DFT results

HfNb3C3N (P4/mmm) / DFT-r2SCAN / volume 11 Å³ per atom
GeTeO5 (C2/c) / DFT-r2SCAN / volume 13 Å³ per atom
Li2Si2O5 (P21/c) / DFT-r2SCAN / volume 11 Å³ per atom [experimental value: Li2Si2O5 (Ccc2): volume = 11.23 Å³/atom (293 K, diffraction)]
TaReN2 (P-6m2) / DFT-PBEsol / volume 10 Å³ per atom
CsRbInSb2 (Pnma) / r²SCAN+rVV10 / volume 43 Å³ per atom
LuCu2ScS4 (P3m1) / DFT-r2SCAN / volume 19 Å³ per atom
Cs2HfWB2O9 (C2221) / DFT-r2SCAN / volume 19 Å³ per atom
Mg7CrS8 (I4/mmm) / DFT-r2SCAN / volume 17 Å³ per atom